Crystal; Symmetry; System; Functional; Remark; Result; observed
TaV2 Laves phase; Fd-3m; (111) biaxial strain, ε = -1.6%; HSE06 hybrid DFT; -; V/N 14.6 Å3/atom; unstrained TaV2 (Fd-3m): volume 15.29 Å³/atom (diffraction)
ordered Ga0.75Al0.25Sb; P3m1; -; HSE06 hybrid DFT; doubtful: it includes the strain energy of another functional's geometry; E_form -0.25 eV per atom; -
HfNi; P4/nmm; -; r2SCAN meta-GGA; -; frequency of the lowest Γ-point optical mode (negative values denote imaginary frequencies) 92.86 1/cm; -
MgCd2Se3; Cmc21; -; SCAN+rVV10; doubtful: it includes the strain energy of another functional's geometry; E_form -0.92 eV per atom; -
TiCu5Sb; P4/mmm; -; HSE06 hybrid DFT; -; density of states N(E) averaged over approximately EF ± 0.2 eV 0.559 states/eV per atom; -
In4Pd4BiSb3; P-43m; -; HSE06 hybrid DFT; -; bulk modulus B 88 GPa; -
La2AgMg; Amm2; -; HSE06 hybrid DFT; -; frequency of the lowest Γ-point optical mode (negative values denote imaginary frequencies) 69.06 1/cm; -
2H-SiC; -; +6.75% [11-20]/[1-100] shear strain; r2SCAN meta-GGA; -; "frequency of the lowest Γ-point optical mode (negative values denote imaginary frequencies) 265.7 1/cm; average electronic part of the relative permittivity 6.637; long-wavelength index of refraction (isotropic average) 2.576"; "unstrained SiC (2H, P63mc): refractive index 2.6686 (at 500 nm); unstrained SiC (P63mc): electronic permittivity 6.51 (in the basal plane, long-wavelength limit of Cauchy fit to measured indices)"
2H-Ge; -; uniaxially strained by -1% along [1-100]; Tersoff (force field); -; V/N 22.5 Å3/atom; unstrained Ge (Fd-3m): volume 22.64 Å³/atom (298 K, diffraction)
ordered GaP0.4As0.4Sb0.2; R3m; -; GGA-PBEsol; without LO-TO splitting; top zone-centre optical mode 358 1/cm; -
ordered Si0.5Sn0.5; C2/c; -; r2SCAN meta-GGA; -; calculated Eg 0.43 eV; -
Hg6SSeTe4; P3m1; using the Cd6SSeTe4 cell parameters; r2SCAN meta-GGA; -; "average nearest-neighbor distance 2.736 Å; average distance from the Hg site to its 4 nearest neighbors 2.765 Å"; -
CaVO2; R-3m; -; MS-B86bl; "not the ground state; doubtful: it includes the strain energy of another functional's geometry"; E_form -2.29 eV per atom; -
LaYCN2O2; P3m1; -; GGA-PBEsol; -; V/N 15.0 Å3/atom; -
HgZn3S4; R3m; -; HSE06 hybrid DFT; -; calculated lowest direct bandgap 1.863 eV; -
Sr2AgGa; P4/mmm; -; r2SCAN meta-GGA; -; E_form -0.31 eV per atom; -
Cs2PbCl2Br2; I4/mmm; -; HSE06 hybrid DFT; -; calculated Eg 3.29 eV; -
CaAgRhH6; F-43m; -; GGA-PBEsol; -; E_form -0.37 eV per atom; -
ordered AlSCl0.5Br0.5; Cm; -; rVV10; without LO-TO splitting; top zone-centre optical mode 532 1/cm; -
Ni2AuIn; P4/mmm; -; r2SCAN meta-GGA; -; "density ρ 12.37 g/cc; average nearest-neighbor distance 2.689 Å; cell parameter a 4.011 Å; c-axis length 3.582 Å; average distance from the Ni site to its 12 nearest neighbors 2.738 Å"; -
Zr3S2Se4; R3; at 0.5 GPa; B1WC; -; calculated Eg 1.25 eV; -
MgCuP; P63mc; -; GGA-PBEsol; -; "harmonic average of the effective mass of holes over crystal directions 0.201 m_0; isotropic shear modulus μ (Hill approximation) 44.19 GPa; Young's modulus (Voigt–Reuss–Hill average) 115.1 GPa; relative energy E_rel (reference: F-43m structure) -45.03 meV/atom; VRH Poisson's ratio 0.302"; -
MgSnSiO5; Cc; -; HSE06 hybrid DFT; -; calculated Eg 5.09 eV; -
BaPdP; P-6m2; -; GGA-PBEsol; -; bulk modulus B 77 GPa; -
2H-ScCuO2; P63/mmc; -; HSE06 hybrid DFT; -; calculated Eg 3.88 eV; ScCuO2 (phase not stated): optical gap 3.3 eV
SnPtO4; P2/m; -; AM05; without LO-TO splitting; top zone-centre optical mode 728 1/cm; -
BaNiO3; P63mc; -; r2SCANh; -; calculated Eg 2.69 eV; -
La2Ga2AlAs5; I-4m2; using the In2Ga2AlAs5 cell parameters; PET-OMAD-S (machine-learned potential); without LO-TO splitting; top zone-centre optical mode 366 1/cm; -
cinnabar (HgS); -; -; rVV10; -; V/N 25.1 Å3/atom; volume 23.55 Å³/atom (diffraction)
Al5As2P3; R3m; +1.5% biaxial strain in the (0001) plane; PET-MAD-S 1.6+D3(BJ) (machine-learned potential); -; "strain energy Es 5.047 meV/atom; mean in-plane stress σ∥ (positive = tensile) 2.490 GPa"; -
Ti3InN; Pm-3m; (001) biaxial strain, ε = -2%; vdW-DF3-opt1; -; frequency of the lowest Γ-point optical mode (negative values denote imaginary frequencies) 163.5 1/cm; -
1T-TiSe2; P-3m1; -; r2SCAN+D3(BJ); -; V/N 21.8 Å3/atom; volume 21.60 Å³/atom (diffraction)